crystal; symmetry; system; measured; method; remark; result
BiBa2; I4/mmm, tetragonal; -; -; GGA-PBE; -; "mass density 5.793 g/cc; mean nearest-neighbor separation 3.639 Å; a-axis length 5.361 Å; unit-cell parameter c 19.30 Å; average distance from the Ba site to the atoms in its nearest-neighbour shell 4.013 Å"
InLaMgO4; I4mm, tetragonal; in the MgLaYO4 lattice; -; r²SCAN; -; "mean nearest-neighbor separation 2.018 Å; mean bond length between the In site and its 9 nearest neighbours 2.555 Å"
VMnNaF6; P4_2nm, tetragonal; under biaxial strain of +1% in the (001) plane, other dimensions fixed; -; r²SCAN; doubtful; strain energy 0.835 meV atom⁻¹
α-Ga4GeO8; C2/m, monoclinic; +1% biaxial strain parallel to (010); -; GGA-PBEsol; -; average electron effective mass 0.25 m₀
Nb2CN; Cmmm, orthorhombic; Cmmm-ordered; -; GGA-PBE; -; average DOS within approximately ±0.4 eV of the Fermi level 0.399 states/eV per atom
AgAuMg6; P4/mmm, tetragonal; -; -; EAM (force field); -; min. optical phonon freq. at Γ (imag. as negative) 67.77 cm-1
NaPSSe; R3m, rhombohedral; -; -; HSE06@PBE; -; calculated min. direct gap 1.758 eV
Cr3WO12; Pm, monoclinic; -; -; HSE; -; calculated min. direct gap 2.541 eV
Mo4SSe6Te; Pm; -; -; PBE+D3(BJ); doubtful; average electron effective mass 0.54 m₀
Zr2LaBaO6; Fm-3m, cubic; -; -; GGA-PBEsol; doubtful: it includes the strain energy of another functional's geometry; formation energy -3.28 eV per atom
NbCoO4; Cmmm, orthorhombic; -; -; GGA-PBE; -; average DOS within approximately ±0.2 eV of the Fermi level 0.341 states/eV per atom
Fe5Co3Pt2; P4/mmm; -; -; MACE-MPA-0 (machine-learned potential); -; min. optical phonon freq. at Γ (imag. as negative) 60.25 cm-1
iron palladium (FePd); P-6m2, hexagonal; -; FePd (CuAuI type, P4/mmm): ordered moment = 2.85 μB (for Fe); GGA-PBE; -; "average DOS within approximately ±0.2 eV of the Fermi level 0.989 states/eV per atom; Fermi velocity averaged over the Fermi surface 3.208 10⁵ m/s; spin polarization P close to the Fermi level -71.04 %; largest single-site spin moment (m_max) 2.890 Bohr magnetons"
Au2Ag2SSe; Amm2, orthorhombic; -; -; PW91; doubtful: it relaxed to a cell whose proportions differ from the given one's by over 8%; volume 22.4 Å^3/atom
TiCdPAs; R3m, rhombohedral; -; -; GGA-PBEsol; -; volume 24.1 Å^3/atom
Sr2TiNbO6; P4/mmm; +1% uniaxial strain along [100]; -; GGA-PBE; -; volume 12.9 Å^3/atom
Na2NbSbO6; R3; -; -; GGA-PBE; -; volume 13.5 Å^3/atom
CuLiBr2; -; sheet, +1% in-plane uniaxial strain perpendicular to the shortest lattice vector; -; GGA-PBE; doubtful: the reference from which the result counts may be unsound; ionization energy 5.46 eV
Ga2In2As3Sb; R3m, rhombohedral; ε_[0001] = -1.5%, uniaxial; -; GGA-PBEsol; -; "strain energy 2.082 meV atom⁻¹; longitudinal stress in uniaxial tension (+) or compression (−) -1.482 GPa"
HfSnTe2Se2; C2; -0.75% uniaxial strain along [100]; -; r²SCAN; -; average electron effective mass 0.54 m₀
AlGa2N2P; P3m1, trigonal; +1.5% biaxial strain parallel to (0001); -; r²SCAN; -; volume 14.0 Å^3/atom
lead(II) carbonate (PbCO3); Pnma, orthorhombic; -; -; GGA-PBE; -; average electron effective mass 0.85 m₀
rock-salt CsCl; Fm-3m; -; volume = 43.24 Å³/atom (diffraction); MS2; -; volume 42.8 Å^3/atom
GeInSbTe4; -; sheet; -; r²SCAN; -; ionization energy 5.14 eV